Simulation summary

When substitutional lead on the tantalum site in NbTaC₂ (space group P4/mmm, tetragonal) (1 of 8 replaced) is calculated with DFT (PBE), the lattice parameter along the a axis is 3.198 angstrom, the lattice parameter c is 4.523 angstrom, the average nearest-neighbor distance at the 6-coordinate dopant site is 2.358 angstrom and the relative change in mean atomic volume is 2.844 %.

We ran PET-OMat-S (machine-learned potential) on TaW2C3 (space group P-6m2) and found that its E_form is -0.2 eV atom⁻¹.

When CaZn₅O₆ (space group P3m1, trigonal) is calculated with DFT (PBEsol), the lattice parameter along the a axis is 3.303 angstrom and the lattice parameter c is 15.97 angstrom.

When a neutral arsenic monovacancy (site 1 of 3) in In₂Ga₂PAs₃ (space group Pmm2, orthorhombic) (32-atom simulation cell) is calculated with DFT (PBE), the average outward relaxation of the first-neighbor shell around the defect is -0.091 angstrom and the largest displacement magnitude among host-lattice atoms is 0.567 angstrom.

We ran HSE06@PBE on In₃AlP₄ (space group I4̄2m, tetragonal) and found that its theoretical band gap Eg is 2.0 eV. In experiments on In3AlP4 (alloy, P63mc), the band gap is 2.05 eV (nanostructure, 300 K, cathodoluminescence).

When the θ-tantalum(III) nitride(112̄0) surface (13.2 Å thick layer) is calculated with DFT (PBEsol), the work function is 4.5 eV. In experiments on TaN (phase not stated), the work function is 4.3 eV (film, approximate, gate metal).

When the theta-aluminum(III) oxide(001) surface (10.9 Å thick layer) is calculated with rSCAN, the electron affinity χ is 3.5 eV. Experimentally, Al2O3 (phase not stated) has an electron affinity of 1.92 eV.

We ran DFT (PBEsol) on substitutional arsenic on the germanium site (site 4 of 4) in Si₃Ge₂Sn (space group P3m1, trigonal) (1 of 12 replaced) and found that its substitution energy E_sub is 0.5 eV.

We ran HSE06@PBE on the InGaAlAs₃(010) surface (space group Imm2, orthorhombic) (6.2 Å thick layer) and found that its theoretical direct gap Eg,dir is 1.453 eV.

When substitutional zinc on the ruthenium site in RuCoAl₂ (space group Fm3̄m, cubic) (1 of 8 replaced) is calculated with revPBE (remark: doubtful: it includes the strain energy of another functional's geometry), the substitution energy E_sub is 1.0 eV.

We ran DFT (PBE) on a (101̄0)-oriented film of vanadium monophosphide (ca. 8 Å thick, outermost phosphorus exchanged for sulfur) (remark: doubtful) and found that its work function is 4.2 eV.

We ran PBE0@PBE on the (100) surface of beta-Ga2O3 (space group C2/m) (6.0 Å film) and found that its electron affinity χ is 4.1 eV. As measured, it has an electron affinity of 4 eV (single crystal, (100) face, photoemission spectroscopy).

When WSSe (space group Cm, monoclinic) is calculated with r2SCAN+rVV10 (remark: doubtful), the CBM effective mass is 0.53 m_0.

When a neutral silicon antisite on the carbon site (next to 3 Hf and 1 Si) in HfSiC₂ (space group R3m, rhombohedral) (28-atom cell, chemical potentials of the pure elements) is calculated with DFT-LDA (remark: doubtful: it includes the strain energy of another functional's geometry), the defect formation energy is 1.5 eV.

When BiScO3 (space group R3c) is calculated with DFT (PBEsol), the atomic volume is 13 A^3/atom. In the lab, BiScO3 (C2) shows a volume of 13.73 Å³/atom (diffraction).

We ran DFT (PBE) on the caesium hexafluorogermanate(110) surface (space group Fm3̄m, cubic) (13.0 Å thick layer) and found that its average distance from each atom to its closest neighbor is 2.130 angstrom, its vertical distance between the film's topmost and bottommost nuclei is 12.06 angstrom and its shortest interatomic distance d_min is 1.824 angstrom.

When a neutral mercury antisite on the magnesium site in Mg₂HgSeTe₂ (space group I4̄m2, tetragonal) (+2.4% biaxial epitaxial strain on (001) (ordered-phase indexing), 30-atom simulation cell) is calculated with DFT (PBEsol), the average outward relaxation of the first-neighbor shell around the defect is 0.068 angstrom and the largest displacement magnitude among host-lattice atoms is 0.086 angstrom.

When SiGe₃O₈ (space group C2, monoclinic) is calculated with GLLB-SC, the theoretical band gap Eg is 6.8 eV.

When a neutral zinc monovacancy (site 1 of 3) in CdZn₃O₄ (space group P3m1, trigonal) (32-atom simulation cell) is calculated with DFT (PBE) (remark: doubtful: the moment doesn't fit the electron count, so bands are partly filled on this k-mesh), the total spin moment per cell is 1.75 Bohr magnetons and the maximum site-projected spin moment is 0.272 Bohr magnetons.

When CaPb₃I₈ (space group P3̄m1, trigonal) is calculated with r2SCAN+rVV10, the CBM effective mass is 0.44 m_0.

When L12 YPt₃ (space group Pm3̄m, cubic) is calculated with DFT (PBEsol), the lattice parameter along the a axis is 4.062 angstrom. Measurements on it find a = 4.075 Å (ordered Cu3Au type).

We ran rev-vdW-DF2 on the carborundum(112̄0) surface (space group R3̄m, rhombohedral) (7.7 Å thick layer) and found that its work function is 5.1 eV. In the lab, SiC (alpha, P63mc) shows a work function of 4.6 eV (300 K).

When a two-dimensional (2D) nanosheet of InGaS₂ (space group R3m, rhombohedral) (4L) is calculated with PBE+D3(BJ), the directionally averaged hole effective mass (harmonic mean) is 3.600 m_0.

We ran DFT (PBE) on a neutral nickel monovacancy in NiCu₂Al₃ (space group P2/m, monoclinic) (24-atom simulation cell) and found that its electronic density of states near the Fermi level (within about 0.4 eV) is 0.220 states/eV per atom.